| Formula | Symmetry | System | Theory | Remark | Result | experiment |
|---|---|---|---|---|---|---|
| Co3MgO4 | No. 156 | - | RPBE | doubtful | magnetic moment 1.1 μB/atom | - |
| GaSSbTe2 | - | isolated sheet | DFT-PBEsol | - | computed E_g 0.0 eV | - |
| Na3LiZn2S4 | Imm2 | - | DFT-PBE | doubtful | orientationally averaged effective hole mass (harmonic average) 1.177 m_e | - |
| InTe2 | No. 164 | - | DFT-PBE | - | lattice constant a 4.383 Å; lattice constant c 5.554 Å; density 6.649 g/cm3; mean distance to the closest neighbouring atom 3.023 Å; shortest In–X distance (X in the first shell) 3.023 Å; maximum distance from In to its first-shell neighbors 3.023 Å | - |
| PbSi3C2Ge2 | P3m1 | - | PBEsol+D3 | - | enthalpy of formation 0.5 eV atom⁻¹ | - |
| AsCu3Li3P | No. 156 | +1% uniaxial deformation along [1-100] | DFT-PBEsol | - | lattice constant a 4.091 Å; lattice constant c 7.449 Å; density 4.922 g/cm3; mean distance to the closest neighbouring atom 2.394 Å; shortest As–X distance (X in the first shell) 2.386 Å; maximum distance from As to its first-shell neighbors 2.738 Å | - |
| PbSnS2 | - | sheet | WC | doubtful | electron affinity 3.5 eV | - |
| CdTe5Zn4 | No. 119 | pressure: 4 GPa | PET-OMat-S (machine-learned potential) | - | volume per atom 28 Å3/atom | - |
| O2Sn | No. 180 | - | DFT-PBE | - | volume per atom 23 Å3/atom | O2Sn (P42/mnm): volume 11.92 Å³/atom (diffraction) |
| Bi2Sb2Se3Te3 | No. 8 | -1% uniaxial deformation along [010] | PBE+D3(BJ) | - | maximum distance from Se to its first-shell neighbors 2.893 Å; average transverse strain 0.341 % | - |
| Cr3ReSi4 | No. 146 | - | MACE-MPA-0 (machine-learned potential) | without LO-TO splitting | top zone-centre optical mode 428 1/cm | - |
| YNbO4 | P-4m2 | - | DFT-PBEsol | - | volume per atom 11 Å3/atom | YNbO4 (C2/c): volume 12.22 Å³/atom (diffraction) |
| Hg5S4Se | No. 71 | - | DFT (LDA) | - | volume per atom 20 Å3/atom | - |
| AsGa2P | No. 31 | - | DFT (r2SCAN) | - | density 4.752 g/cm3; mean distance to the closest neighbouring atom 2.380 Å; lattice constant a 3.930 Å; lattice constant b 7.865 Å; lattice constant c 5.547 Å; mean Ga-site bond distance (CN = 4) 2.406 Å | - |
| H2NiO2 | - | isolated sheet | LDA+U | - | magnetic moment 0.4 μB/atom | - |
| EuPd4Si4 | I4/m | - | PBE+U | - | volume per atom 18 Å3/atom | - |
| Ag3O2Rb | No. 164 | - | r2SCAN+D3(BJ) | - | orientationally averaged effective hole mass (harmonic average) 0.789 m_e | - |
| Cu2Li2S4W | No. 121 | - | DFT-PBE | - | density of states within about 0.2 eV of the Fermi energy 0.824 states/eV per atom | - |
| LaHF | F-43m | at 12 GPa | AM05 | - | computed E_g 0.0 eV | - |
| CoAgCu2 | R-3m | - | DFT-PBE | doubtful: it includes the strain energy of another functional's geometry | enthalpy of formation 0.2 eV atom⁻¹ | - |
| As3BiGaIn3 | No. 38 | - | PET-OMat-S (machine-learned potential) | - | Voigt–Reuss–Hill shear modulus 19.03 GPa; polycrystalline Young's modulus (Hill) 49.66 GPa; Poisson's ratio from the Hill-averaged bulk and shear moduli 0.305; longitudinal sound velocity v_l (polycrystalline) 3.438 km s⁻¹; aggregate shear-wave velocity V_S 1.822 km s⁻¹; Debye temperature Θ_D from the average sound velocity 193.6 K | - |
| Al3GaN4 | No. 156 | (0001)-plane biaxial strain: +3% | revPBE+D3(BJ) | - | effective mass of electrons 0.26 m_e | - |
| AlCo4Mo | No. 216 | - | LDA (VWN) | - | magnetic moment 0.0 μB/atom | - |
| O4SiZr | No. 65 | - | r2SCAN+D3(BJ) | - | volume per atom 10 Å3/atom | O4SiZr (I41/amd): volume 10.93 Å³/atom (diffraction) |